First-principles data

S2Se4Sn3 [#12] / hybrid DFT (HSE06) / theoretical minimum direct band gap 1.678 eV
germanium selenide [#186] / hybrid DFT (HSE06) / theoretical minimum direct band gap 1.707 eV [observed: GeSe (orthorhombic layered, Pnma): smallest direct gap = 1.21 eV (300 K, photoreflectance)]
AsNaZn [#129], (001)-plane biaxial strain: +2.25%, cell clamped out of plane / HSE06@PBE / theoretical minimum direct band gap 1.118 eV
NbO6SbSn2 [#38] / PBE0 / theoretical minimum direct band gap 2.667 eV